Calculated properties

At the QSGW level, SrBiSbO6 (P312) shows a minimum direct band gap (QSGW) of 5.27 eV. According to QSGW, ordered Hg<sub>0.4</sub>Cd<sub>0.6</sub>Te<sub>0.2</sub>S<sub>0.8</sub> (I-4m2, tetragonal) has a minimum direct band gap (QSGW) of 1.07 eV. At the QSGW level, GaMg<sub>2</sub>NaTe<sub>4</sub> (Pmn2<sub>1</sub>, orthorhombic) shows a minimum direct band gap (QSGW) of 3.98 eV. At the QSGW level, SnHfBa<sub>2</sub>O<sub>6</sub> (Fm-3m, cubic) shows a minimum direct band gap (QSGW) of 7.31 eV. According to QSGW, MgBe2Te3 (Cmc21) has a minimum direct band gap (QSGW) of 4.28 eV. According to QSGW, Li<sub>2</sub>Cs<sub>3</sub>GeAs<sub>3</sub> (C2/m, monoclinic) has a minimum direct band gap (QSGW) of 2.23 eV. According to QSGW, In2P3N7 (P-421m) has a minimum direct band gap (QSGW) of 4.36 eV. At the QSGW level, CaGeSCl (P-3m1, trigonal) shows a minimum direct band gap (QSGW) of 1.26 eV. According to QSGW, GaAlSb2 (I-42d) has a minimum direct band gap (QSGW) of 1.86 eV. At the QSGW level, MgO (Fm-3m, cubic) shows a minimum direct band gap (QSGW) of 9.73 eV. Experimentally, it has a band gap of 7.8 eV. According to QSGW, CaB<sub>6</sub> (Pm-3m, cubic) has a minimum direct band gap (QSGW) of 0.93 eV. In the lab, CaB6 (Pm-3m) shows a band gap of 1.0 eV (at X point, approximate, ARPES). According to QSGW, ZnLaSrSbO<sub>6</sub> (Pc, monoclinic) has a minimum direct band gap (QSGW) of 5.93 eV. According to QSGW, BiGeTe<sub>3</sub> (R-3, rhombohedral) has a minimum direct band gap (QSGW) of 1.07 eV. According to QSGW, Li2TiN2 (Pmma) has a minimum direct band gap (QSGW) of 3.56 eV. At the QSGW level, Ruddlesden-Popper PbBa<sub>2</sub>O<sub>4</sub> (I4/mmm, tetragonal) shows a minimum direct band gap (QSGW) of 4.75 eV. According to QSGW, InGaSb2 (Pna21) has a minimum direct band gap (QSGW) of 0.61 eV. Experiment gives Ga0.5In0.5Sb (alloy, F-43m) a band gap of 0.43 eV. According to QSGW, InMg<sub>2</sub>LiO<sub>4</sub> (I4/mmm, tetragonal) has a minimum direct band gap (QSGW) of 7.28 eV. According to QSGW, ordered Mg<sub>0.4</sub>Zn<sub>0.6</sub>Te<sub>0.2</sub>S<sub>0.8</sub> (R3m, rhombohedral) has a minimum direct band gap (QSGW) of 2.47 eV.